DFT results

compound & symmetry & case & method & result & experimental value \\
\hline
Cu3Si & Pm-3m & on the lattice of Ni3Si & r2SCAN+rVV10 & electronic density of states near the Fermi level (within about 0.2 eV) 0.231 states/eV per atom; mean Fermi velocity ⟨vF⟩ 10.80 10⁵ m/s; Drude ħω_p (rms average over x, y and z) 8.540 eV; direction-averaged ρλ 7.631 10⁻¹⁶ Ω m² & - \\
orthorhombic MnGa & Cmcm & - & WC & net magnetic moment μ 1.4 Bohr magnetons per atom & - \\
rhombohedral Mg₆BeSe₃Te₄ & R3m & - & r2SCAN meta-GGA & volume 29 Å3/atom & - \\
CuHgInTe2S & P1 & - & DFT (PBEsol) & volume 28 Å3/atom & - \\
tetragonal Cu₃PSe₄ & I4̄2m & - & LDA+U & volume 20 Å3/atom & Cu3PSe4 (Pmn21): volume 20.45 Å³/atom (diffraction) \\
rhombohedral Au₂In₂SnSb & R3m & - & DFT (PBEsol) & electronic density of states near the Fermi level (within about 0.2 eV) 0.336 states/eV per atom; modulus of rigidity (Hill average) 11.21 GPa; isotropic Young's modulus in the Voigt–Reuss–Hill (VRH) scheme 32.05 GPa; elastic modulus C11 92.34 GPa; elastic modulus C12 64.07 GPa; elastic modulus C13 70.16 GPa & - \\
MgZn2O3 & I-4m2 & +1% biaxial strain in the (001) plane & HSE06 hybrid DFT & theoretical minimum direct energy gap 3.175 eV & MgZn2O3 (alloy, P63mc): band gap 3.99 eV (film, optical transmission) \\
tetragonal YPd₄CuGa₂ & P4/mmm & - & PET-OMAD-S (machine-learned potential) & lowest ω_opt(Γ) (< 0 if imaginary) 61.70 cm-1 & - \\
SrZnCdF6 & P312 & -1% biaxial strain in the (0001) plane & MN15 & theoretical energy band gap 8.3 eV & - \\
rhombohedral RaPtBr₆ & R3̄m & - & PET-MAD-S 1.6 (machine-learned potential) & lowest ω_opt(Γ) (< 0 if imaginary) -28.97 cm-1 & - \\
orthorhombic RhPt₂Zn & Cmmm & - & DFT (PBEsol) & electronic density of states near the Fermi level (within about 0.2 eV) 0.760 states/eV per atom; mean Fermi velocity ⟨vF⟩ 5.158 10⁵ m/s; modulus of rigidity (Hill average) 105.6 GPa; isotropic Young's modulus in the Voigt–Reuss–Hill (VRH) scheme 277.7 GPa; ν (Hill average) 0.315; longitudinal sound speed in the polycrystalline material 4.881 km s⁻¹ & - \\
triclinic AuSeBr & P1̄ & - & r2SCAN+D3(BJ) & length of lattice vector a 5.566 Å; b-axis length 5.689 Å; unit cell dimension c 6.081 Å; ρ 7.153 g/cm³; mean distance to the closest neighbouring atom 2.431 Å; average distance between each Br atom and its closest neighbour 2.456 Å & - \\